Computed values

With DFT-PBEsol, we obtain for Mn4HgPb (#187) (+2.4% biaxial strain in the (10-10) plane, other dimensions held) a mean nearest-neighbour (NN) spacing of 2.655 angstrom, a shortest Hg–X distance (X in the first shell) of 2.650 angstrom and a maximum first-shell bond length around mercury of 2.985 angstrom. Calculations on ZnWO4 (zinc tungstate) (#13) with DFT-PBE (remark: doubtful) yield a reciprocal of the direction-averaged inverse hole effective mass of 1.193 m0. With MACE-MPA-0 (machine-learned potential), we obtain for cubic lead hafnate (started as Pmmm) an energy relative to the Pm-3m phase of 0.00 meV per atom. With DFT (r2SCAN), we obtain for MgLaLuO4 (#107) a calculated band-gap energy of 3.4 eV. With r2SCAN+D4, we obtain for ordered Mg0.5Zn0.5O (#156) (-2% biaxial strain in the (10-10) plane) an ε_∞ (isotropic average) of 3.706 and a polarization-averaged long-wavelength refractive index of 1.925. Calculations on Cs2YAgF6 (#225) with DFT-PBE yield a cell volume per atom of 21 Å³/atom. Calculations on ordered MgS0.8Te0.2 (#160) with PBE+D3(BJ) yield an electron effective mass of 0.25 m0. Calculations on ordered Si3.5Ge0.5C3 (#160) (at 2 GPa) with r2SCAN+rVV10 (remark: doubtful) yield a density of states within about 0.4 eV of the Fermi energy of 0.114 states/eV per atom. With AM05, we obtain for TiV2NbO8 (Cmm2) (-1% uniaxial strain along [001]) a density of states within about 0.4 eV of the Fermi energy of 0.405 states/eV per atom, a spin polarization ratio near the Fermi energy of 75.53 % and a largest on-site spin moment of 1.342 Bohr magnetons. With PET-MAD-S 1.6 (machine-learned potential), we obtain for α-diplatinum silicide (remark: doubtful) a lowest optical phonon frequency at Γ (imaginary shown as negative) of 155.4 1/cm. With DFT (LDA), we obtain for Sn (tin) (#12) (at 0.5 GPa) a calculated band-gap energy of 0.0 eV. Experimentally, Sn (α) at ambient pressure has a band gap of 0.0 eV (0 K, direct). With DFT-PBE, we obtain for In2GaP3 (#44) (+1.6% uniaxial strain along [010], other dimensions held) a reciprocal of the direction-averaged inverse hole effective mass of 0.151 m0. With PBE0, we obtain for ordered CuIn0.5Ga0.5O2 (#164) a calculated band-gap energy of 2.4 eV. With DFT-PBEsol, we obtain for LuScTa2O8 (#3) a shortest O–X distance (X in the first shell) of 1.893 angstrom and a maximum first-shell bond length around oxygen of 2.245 angstrom. With PET-OMat-S+D3(BJ) (machine-learned potential), we obtain for jadeite (NaAlSi2O6) (C2/c) (+0.75% biaxial strain in the (001) plane) a cell volume per atom of 10 Å³/atom. Experimentally, unstrained NaAlSi2O6 (C2/c) has a volume of 10.02 Å³/atom (55 K, diffraction). Calculations on Sc4In3N7 (#160) with DFT-PBE yield a cell volume per atom of 12 Å³/atom.